With DFT (PBEsol), we obtain for chalcopyrite copper gallium telluride in No. 122 an effective isotropic shear modulus μ of 26.8 GPa, a polycrystalline elastic modulus E of 69.4 GPa, a Poisson coefficient ν in the isotropic approximation of 0.295, an elastic tensor component C11 of 79.5 GPa, an elastic tensor component C12 of 45.1 GPa and an elastic tensor component C13 of 44.6 GPa. Measurements on CuGaTe2 (I-42d) find a Young's modulus of 60.4 GPa (chalcopyrite, ultrasound).

Calculations on half-Heusler HfCoSb in No. 216 with AM05 yield an effective isotropic shear modulus μ of 91.4 GPa, a polycrystalline elastic modulus E of 230 GPa, a Poisson coefficient ν in the isotropic approximation of 0.256, an elastic tensor component C11 of 304 GPa, an elastic tensor component C12 of 83.2 GPa and an elastic tensor component C13 of 83.2 GPa. Experiment gives it a Young's modulus of 192 GPa (half-Heusler, polycrystal, spark plasma sintered, PEM).

Calculations on β-lead(II) fluoride with RPBE yield an effective isotropic shear modulus μ of 20.6 GPa, a polycrystalline elastic modulus E of 55.1 GPa, a Poisson coefficient ν in the isotropic approximation of 0.338, an elastic tensor component C11 of 92.7 GPa, an elastic tensor component C12 of 38.7 GPa and an elastic tensor component C13 of 38.7 GPa. When PbF2 (Fm-3m) is measured, the shear modulus is 22.43 GPa (fluorite, 298 K, Hill average of single-crystal elastic constants, resonance), the Young's modulus is 60.6 GPa (β), the Poisson's ratio is 0.334 (fluorite, single crystal, 298 K, Hill average of single-crystal constants, resonance), the C11 is 88.8 GPa (cubic, single crystal, 300 K) and the C12 is 47.2 GPa (cubic, single crystal, 300 K).

With revPBE, we obtain for ScAlO3 perovskite in Pnma an effective isotropic shear modulus μ of 110 GPa, a polycrystalline elastic modulus E of 278 GPa, a Poisson coefficient ν in the isotropic approximation of 0.261, an elastic tensor component C11 of 404 GPa, an elastic tensor component C12 of 136 GPa and an elastic tensor component C13 of 116 GPa. Experiment gives ScAlO3 (Pnma) a shear modulus of 140 GPa (perovskite, isotropic aggregate value).

Calculations on rock salt cesium fluoride with r2SCAN+D3 yield an effective isotropic shear modulus μ of 11.0 GPa, a polycrystalline elastic modulus E of 29.1 GPa, a Poisson coefficient ν in the isotropic approximation of 0.322, an elastic tensor component C11 of 54.9 GPa, an elastic tensor component C12 of 13.5 GPa and an elastic tensor component C13 of 13.5 GPa. When CsF (Fm-3m) is measured, the shear modulus is 9.61 GPa (NaCl structure, polycrystal, 298 K, Voigt-Reuss-Hill average of single-crystal constants, from single-crystal elastic constants), the Young's modulus is 25.41 GPa (NaCl structure, polycrystal, 298 K, Voigt-Reuss-Hill average of single-crystal constants, from single-crystal elastic constants), the Poisson's ratio is 0.318 (Voigt-Reuss-Hill average of Haussühl's measured elastic constants), the C11 is 44.06 GPa (NaCl structure) and the C12 is 13.8 GPa (NaCl structure).

With r2SCAN+rVV10, we obtain for griceite (lithium fluoride) an effective isotropic shear modulus μ of 60.2 GPa, a polycrystalline elastic modulus E of 145 GPa, a Poisson coefficient ν in the isotropic approximation of 0.200, an elastic tensor component C11 of 147 GPa, an elastic tensor component C12 of 46.9 GPa and an elastic tensor component C13 of 46.9 GPa. As measured, it has a shear modulus of 45 GPa, a Young's modulus of 91 GPa, a Poisson's ratio of 0.225, a C11 of 111 GPa (rock-salt, single crystal, 293 K) and a C12 of 42 GPa (single crystal, 300 K).

With LAK, we obtain for C15 ZrCr2 in No. 227 an effective isotropic shear modulus μ of 54.4 GPa, a polycrystalline elastic modulus E of 134 GPa and a Poisson coefficient ν in the isotropic approximation of 0.228.

With optB88-vdW, we obtain for zinc-blende InAs in F-43m an effective isotropic shear modulus μ of 24.7 GPa, a polycrystalline elastic modulus E of 63.5 GPa, a Poisson coefficient ν in the isotropic approximation of 0.287, an elastic tensor component C11 of 70.9 GPa, an elastic tensor component C12 of 39.0 GPa and an elastic tensor component C13 of 39.0 GPa. In the lab, it shows a shear modulus of 29.5 GPa (isotropic average of measured elastic constants), a Young's modulus of 76 GPa (polycrystal), a Poisson's ratio of 0.28 (polycrystal), a C11 of 83.29 GPa (zincblende, 298 K, n-type, ultrasound) and a C12 of 45.3 GPa.

Calculations on scheelite-type calcium molybdate in No. 88 with SCAN yield an effective isotropic shear modulus μ of 37.8 GPa, a polycrystalline elastic modulus E of 98.7 GPa, a Poisson coefficient ν in the isotropic approximation of 0.306, an elastic tensor component C11 of 144 GPa, an elastic tensor component C12 of 66.3 GPa and an elastic tensor component C13 of 54.1 GPa. As measured, it has a shear modulus of 39.84 GPa (293 K, Hill average from single-crystal elastic constants), a Young's modulus of 103 GPa, a Poisson's ratio of 0.286 (tetragonal, single crystal, 298 K, Hill average of single-crystal constants, adiabatic, ultrasonic pulse), a C11 of 144.7 GPa (tetragonal, single crystal, 298 K), a C12 of 66 GPa (tetragonal 4/m, single crystal) and a C13 of 44.8 GPa (single crystal, 293 K).

Calculations on titanium aluminum carbide 312 MAX phase with BLYP yield an effective isotropic shear modulus μ of 114 GPa, a polycrystalline elastic modulus E of 271 GPa, a Poisson coefficient ν in the isotropic approximation of 0.184, an elastic tensor component C11 of 324 GPa, an elastic tensor component C12 of 69.5 GPa and an elastic tensor component C13 of 60.0 GPa. Measurements on it find a shear modulus of 124 GPa (295 K, pulse-echo ultrasound), a Young's modulus of 297 GPa and a Poisson's ratio of 0.2 (295 K, pulse-echo ultrasound).

Calculations on CaB3O3(OH)5·4H2O in No. 14 with revTPSS yield an effective isotropic shear modulus μ of 15.6 GPa, a polycrystalline elastic modulus E of 38.5 GPa, a Poisson coefficient ν in the isotropic approximation of 0.234, an elastic tensor component C11 of 55.2 GPa, an elastic tensor component C12 of 12.6 GPa and an elastic tensor component C13 of 14.0 GPa.

With RPBE, we obtain for sursassite Mn2Al3Si3O11(OH)3 an effective isotropic shear modulus μ of 64.5 GPa, a polycrystalline elastic modulus E of 162 GPa, a Poisson coefficient ν in the isotropic approximation of 0.256, an elastic tensor component C11 of 177 GPa, an elastic tensor component C12 of 72.3 GPa and an elastic tensor component C13 of 67.7 GPa.

Calculations on zinc-blende CdSe in F-43m with PBE+D3 yield an effective isotropic shear modulus μ of 13.8 GPa, a polycrystalline elastic modulus E of 38.0 GPa, a Poisson coefficient ν in the isotropic approximation of 0.374, an elastic tensor component C11 of 60.2 GPa, an elastic tensor component C12 of 45.1 GPa and an elastic tensor component C13 of 45.1 GPa. Experimentally, CdSe (F-43m) has a Young's modulus of 53 GPa (film, on GaSb (211)B substrate, nanoindentation). Experimentally, CdSe (P63mc) has a shear modulus of 15.3 GPa and a Poisson's ratio of 0.38 (polycrystal, 295 K, from pulse-echo speeds of sound).

With BEEF-vdW, we obtain for η-TiNi3 in P63/mmc an effective isotropic shear modulus μ of 94.6 GPa, a polycrystalline elastic modulus E of 242 GPa, a Poisson coefficient ν in the isotropic approximation of 0.281, an elastic tensor component C11 of 322 GPa, an elastic tensor component C12 of 125 GPa and an elastic tensor component C13 of 103 GPa.

Calculations on orthorhombic perovskite neodymium scandate with B3LYP yield an effective isotropic shear modulus μ of 86.3 GPa, a polycrystalline elastic modulus E of 220 GPa, a Poisson coefficient ν in the isotropic approximation of 0.277, an elastic tensor component C11 of 284 GPa, an elastic tensor component C12 of 112 GPa and an elastic tensor component C13 of 118 GPa.

With HSEsol, we obtain for CrOCl in Pmmn an effective isotropic shear modulus μ of 22.3 GPa, a polycrystalline elastic modulus E of 53.9 GPa, a Poisson coefficient ν in the isotropic approximation of 0.208, an elastic tensor component C11 of 185 GPa, an elastic tensor component C12 of 28.9 GPa and an elastic tensor component C13 of 1.9 GPa.